DFT results

According to DFT-r2SCAN, FeMnNi<sub>7</sub>Pt<sub>2</sub> in Cm has a volume per atom of 12.0 A^3/atom.
At the DFT-HSE06 level, AgAuSeSiSrTe<sub>3</sub> in P1 shows a volume per atom of 31.1 A^3/atom.
According to PET-OMat-S (machine-learned potential), TiMo6 in Fmmm has a volume per atom of 15.8 A^3/atom.
According to DFT-r2SCAN, Ba<sub>2</sub>SSe<sub>3</sub>Si in P2<sub>1</sub> has a volume per atom of 29.9 A^3/atom.
At the DFT-HSE06 level, S<sub>2</sub>Sc<sub>6</sub>Te<sub>3</sub> in C2 shows a volume per atom of 23.1 A^3/atom.
According to DFT-r2SCAN, GdCd3 in P63/mmc has a volume per atom of 23.7 A^3/atom.
According to DFT-PBEsol, Al<sub>2</sub>As<sub>3</sub>Ga<sub>6</sub>P<sub>4</sub>Sb in Cm has a volume per atom of 22.1 A^3/atom.
According to PET-MAD-S 1.6 (machine-learned potential), BaHfSe<sub>3</sub> in Cmcm has a volume per atom of 29.5 A^3/atom.
According to PET-OMat-S+D3(BJ) (machine-learned potential), Al<sub>4</sub>Ga<sub>4</sub>S<sub>4</sub>Se<sub>3</sub>Te in P3m1 has a volume per atom of 23.5 A^3/atom.
According to DFT-HSE06, As<sub>2</sub>CoRhS<sub>2</sub> in P2<sub>1</sub> has a volume per atom of 15.1 A^3/atom.
At the PET-OMat-S (machine-learned potential) level, BiCd<sub>4</sub>Na<sub>4</sub>P<sub>2</sub>Sb in Pm shows a volume per atom of 26.1 A^3/atom.
According to DFT-r2SCAN, Pd8Cu3 in C2/m has a volume per atom of 14.1 A^3/atom.
According to DFT-r2SCAN, In3AsSb2 in Cmc21 has a volume per atom of 27.2 A^3/atom.
At the DFT-PBEsol level, Cd<sub>3</sub>MgO<sub>8</sub>Sn<sub>2</sub> in Pm shows a volume per atom of 12.2 A^3/atom.
At the r2SCAN+rVV10 level, BNi<sub>2</sub>Rh<sub>4</sub>Ti<sub>2</sub> in I4/mmm shows a volume per atom of 12.5 A^3/atom.
According to DFT-r2SCAN, alpha-Si<sub>2</sub>U has a volume per atom of 17.5 A^3/atom. In experiments on Si2U (I41/amd), the volume is 18.14 Å³/atom (diffraction).
According to DFT-r2SCAN, La2Au6Al in P-3m1 has a volume per atom of 21.7 A^3/atom.
According to DFT (LDA), AgCu2 in P-3m1 has a volume per atom of 12.9 A^3/atom.
At the DFT-r2SCAN level, BaLa<sub>2</sub>Ni<sub>2</sub>O<sub>8</sub>Sr in Amm2 shows a volume per atom of 13.3 A^3/atom.
According to DFT-PBEsol, chalcopyrite AlLiTe<sub>2</sub> has a volume per atom of 29.5 A^3/atom.
At the DFT-PBEsol level, Ag<sub>8</sub>Sc in I4/mmm shows a volume per atom of 17.1 A^3/atom.
At the WC level, AgCu2Zn3 in P4/mmm shows a volume per atom of 13.3 A^3/atom.
At the DFT-PBEsol level, Ge<sub>2</sub>Ta<sub>2</sub>Y in I4/mmm (remark: doubtful: it relaxed to a cell whose proportions differ from the given one's by over 8%) shows a volume per atom of 19.0 A^3/atom.
At the r2SCAN+D3(BJ) level, Cd3Hg2S4Te in Imm2 shows a volume per atom of 27.0 A^3/atom.
At the MACE-MPA-0 (machine-learned potential) level, Ag<sub>2</sub>Hf<sub>3</sub> in I4/mmm shows a volume per atom of 20.2 A^3/atom.
At the SevenNet-l3i5 (machine-learned potential) level, L12 FeNi<sub>3</sub> shows a volume per atom of 11.1 A^3/atom. As measured, it has a volume of 11.14 Å³/atom (diffraction).
According to DFT-r2SCAN, HfZrO4 in I41/amd has a volume per atom of 10.8 A^3/atom.
According to DFT-r2SCAN, Ni<sub>2</sub>Si in P4/nmm has a volume per atom of 11.2 A^3/atom. Experiment gives Ni2Si (P63/mmc) a volume of 10.51 Å³/atom (diffraction).
At the DFT-HSE06 level, Pb<sub>8</sub>Ru in P-62m shows a volume per atom of 28.3 A^3/atom.
According to PET-OMAD-S (machine-learned potential), P<sub>2</sub>Pb<sub>3</sub>Se<sub>6</sub> in P-3 has a volume per atom of 27.7 A^3/atom.
According to DFT (LDA), Cs2AuP in Cmcm has a volume per atom of 31.7 A^3/atom.
According to r2SCAN+D3(BJ), beta-H<sub>3</sub>RbSi has a volume per atom of 17.6 A^3/atom.